Task: estimate the HSE result for GaPt6Nb (space group P4/mmm).
Answer: calculated energy band gap 0.00 eV

Q: What does GGA-PBEsol give for BaAl2SnO6 (space group P4/mmm)?
A: The density of states N(E) averaged over approximately E_F ± 0.2 eV is 0.221 states/eV per atom.

Q: What does r²SCAN give for LuMg4La3 (space group P4/mmm) (+2.25% biaxial (001) strain at constant perpendicular cell length)?
A: The calculated energy band gap is 0.00 eV.

Q: What does MACE-MPA-0 (machine-learned potential) give for NiGe (space group P213)?
A: The V/N is 13.0 A^3/atom.
In experiments on NiGe (Pnma), the volume is 13.40 Å³/atom (diffraction).

Q: What does rev-vdW-DF2 give for SnPtS3Te (space group P3m1) (-1.6% uniaxial strain along [11-20])?
A: The V/N is 22.7 A^3/atom.

Q: What does PET-OMat-S (machine-learned potential) give for Al5FeRe4 (space group P4/mmm) (remark: without LO-TO splitting)?
A: The highest optical phonon frequency at Γ is 341 1/cm.

Q: What does r²SCAN give for Cu2RhTi (space group I4/mmm) (-3% [100] uniaxial strain)?
A: The density of states N(E) averaged over approximately E_F ± 0.2 eV is 0.402 states/eV per atom, the average v_F is 3.889 10⁵ m/s, the strain energy is 4.049 meV/atom and the axial stress under uniaxial loading (tensile positive) is -3.206 GPa.

Task: estimate the GGA-PBEsol result for Sn2Ti5HfO (space group Cm).
Answer: E_f -0.92 eV atom⁻¹

Task: estimate the HSE06+D3 result for C8H6S2 (space group P21/c) (-1.5% [001] uniaxial strain).
Answer: calculated E_g (direct) 3.589 eV, m_h* (harmonic average over directions) 5.530 mₑ, strain energy 0.142 meV/atom and axial stress under uniaxial loading (tensile positive) -0.084 GPa

Task: estimate the r²SCAN result for defect pyrochlore TaTlO3.
Answer: V/N 15.2 A^3/atom

Q: What does rev-vdW-DF2 give for AuS2Br (space group C2221)?
A: The conduction-band effective mass is 0.38 mₑ.

Task: estimate the evGW0@PBEsol result for Cd5OTe4 (space group I-4m2) (-3.6% uniaxial deformation along [001], cell otherwise fixed).
Answer: calculated energy band gap 1.20 eV

Task: estimate the optB88-vdW result for CuSn4 (space group P3121) (remark: doubtful: it includes the strain energy of another functional's geometry).
Answer: E_f 0.11 eV atom⁻¹

Task: estimate the MACE-MPA-0 (machine-learned potential) result for LiRu5Hf4 (space group P4/mmm).
Answer: arithmetic mean of the Voigt and Reuss shear moduli 79.74 GPa, E_VRH 204.9 GPa, elastic stiffness c11 313.1 GPa, elastic stiffness c12 101.0 GPa, elastic stiffness c13 77.16 GPa and elastic stiffness c33 294.9 GPa

Task: estimate the DD-PBE0 result for C12H10Cl2ZnN2O4 (space group P-1) (+3% [100] uniaxial strain).
Answer: calculated energy band gap 5.42 eV

Q: What does rev-vdW-DF2 give for Bi2Sb4SeTe8 (space group Cm) (+3.6% biaxial (001) strain at constant perpendicular cell length)?
A: The strain energy is 21.89 meV/atom and the average in-plane stress (σ_xx + σ_yy)/2 (tensile > 0) is 2.734 GPa.

Task: estimate the r²SCAN result for CrZr2Hf3N6 (space group P2/m) (+1% [100] uniaxial strain).
Answer: magnetic moment 0.18 Bohr magnetons per atom

Task: estimate the vdW-DF-cx result for TaNbW2 (space group Pmmm) (+3% biaxial strain in the (001) plane, other dimensions held).
Answer: density of states N(E) averaged over approximately E_F ± 0.2 eV 0.765 states/eV per atom, average v_F 6.204 10⁵ m/s, strain energy 48.68 meV/atom and average in-plane stress (σ_xx + σ_yy)/2 (tensile > 0) 14.55 GPa

Task: estimate the PET-OMat-S (machine-learned potential) result for CdCoRhTi (space group F-43m).
Answer: V/N 14.8 A^3/atom

Task: estimate the PET-OMat-S (machine-learned potential) result for AgCu2Zn (space group P4/mmm).
Answer: elastic stiffness c44 59.99 GPa, isotropic Poisson ratio (VRH) 0.358, longitudinal sound velocity v_l (polycrystalline) 4.256 km/s, polycrystalline transverse sound velocity 1.999 km/s and Debye temperature derived from elastic moduli 278.5 K

Task: estimate the optB88-vdW result for Cu6Ca2P5 (space group I4/mmm) (-1.6% (001) biaxial strain).
Answer: density of states N(E) averaged over approximately E_F ± 0.4 eV 0.207 states/eV per atom

Task: estimate the GGA-PBEsol result for orthorhombic LaInO3 (space group Pnma) (-1.2% biaxial strain in the (001) plane).
Answer: conduction-band effective mass 0.48 mₑ

Q: What does GGA-PBEsol give for C13P2 (space group R-3m)?
A: The E_f is 0.76 eV atom⁻¹.

Q: What does r²SCAN give for SnMn3 (space group Fm-3m) (remark: not the ground state)?
A: The V/N is 16.3 A^3/atom.
In the lab, SnMn3 (P63/mmc) shows a volume of 15.77 Å³/atom (diffraction).